{"formula": "tetragonal BaSiAs2", "sg": "I-4m2", "xc": "r2SCAN", "E_f [eV atom⁻¹]": -0.63}
{"formula": "rock-salt BaS", "xc": "r2SCAN", "E_f [eV atom⁻¹]": -2.43, "experiment": "formation enthalpy -111.2 kcal/mol (291 K)"}
{"formula": "trigonal Cu2Zr3As2Te2", "sg": "P-3m1", "xc": "PBEsol", "E_f [eV atom⁻¹]": -0.60}
{"formula": "monoclinic Tl2LiCsO4", "sg": "P2/m", "xc": "r2SCAN", "E_f [eV atom⁻¹]": -1.12}
{"formula": "IrPdCu6", "sg": "Fm-3m", "xc": "r2SCAN", "E_f [eV atom⁻¹]": 0.00}
{"formula": "TlAgTe", "sg": "Pnma", "xc": "r2SCAN+rVV10", "E_f [eV atom⁻¹]": -0.24, "experiment": "formation enthalpy -62.8 kJ/mol (298 K, EMF)"}
{"formula": "cubic PbI2", "sg": "Fm-3m", "xc": "r2SCAN+rVV10", "E_f [eV atom⁻¹]": -0.62, "experiment": "PbI2 (CdI2 type, P-3m1): formation enthalpy -41.85 kcal/mol (298 K)"}
{"formula": "rhombohedral Mo9Ge", "sg": "R-3m", "xc": "r2SCAN", "E_f [eV atom⁻¹]": 0.00}
{"formula": "CsLaZnTe3", "sg": "Cmcm", "xc": "r2SCAN+rVV10", "E_f [eV atom⁻¹]": -1.35}
{"formula": "monoclinic PbCaCl4", "sg": "C2/m", "xc": "vdW-DF-cx", "E_f [eV atom⁻¹]": -1.91}
{"formula": "cubic Ru3Ge5As2", "sg": "I-43m", "xc": "r2SCAN", "E_f [eV atom⁻¹]": -0.22}
{"formula": "chalcopyrite BeSiN2", "sg": "I-42d", "xc": "r2SCAN", "E_f [eV atom⁻¹]": -1.40}
{"formula": "hexagonal AgBaGe", "sg": "P63/mmc", "xc": "PBE", "E_f [eV atom⁻¹]": -0.41}
{"formula": "Ce(TeO3)2", "sg": "P21/c", "xc": "r2SCAN", "E_f [eV atom⁻¹]": -1.95}
{"formula": "normal spinel Al2MgO4", "xc": "r2SCAN+rVV10", "E_f [eV atom⁻¹]": -3.31, "experiment": "formation enthalpy -2300.3 kJ/mol (spinel, 298 K, assessed for consistency with phase equilibria)"}
{"formula": "monoclinic IrB2", "sg": "C2/m", "xc": "r2SCAN+rVV10", "E_f [eV atom⁻¹]": -0.02}
{"formula": "LaPdPtP2", "sg": "I-4m2", "xc": "r2SCAN", "E_f [eV atom⁻¹]": -1.05}
{"formula": "Ba2CuO3", "sg": "Immm", "xc": "r2SCAN", "E_f [eV atom⁻¹]": -2.19}
{"formula": "monoclinic Be2PO6B", "sg": "P21", "xc": "r2SCAN", "E_f [eV atom⁻¹]": -2.70}
{"formula": "tetragonal Al2Os2Si", "sg": "I4/mmm", "xc": "r2SCAN", "E_f [eV atom⁻¹]": -0.46}
{"formula": "rhombohedral Sc2CuPS2", "sg": "R3m", "xc": "r2SCAN", "E_f [eV atom⁻¹]": -1.55}
{"formula": "tetragonal BeCaSi", "sg": "I41md", "xc": "r2SCAN", "E_f [eV atom⁻¹]": -0.32}
{"formula": "tetragonal CoCaSi", "sg": "P4/nmm", "xc": "r2SCAN+rVV10", "E_f [eV atom⁻¹]": -0.48}
{"formula": "triclinic UK4O5", "sg": "P-1", "xc": "r2SCAN", "E_f [eV atom⁻¹]": -2.47}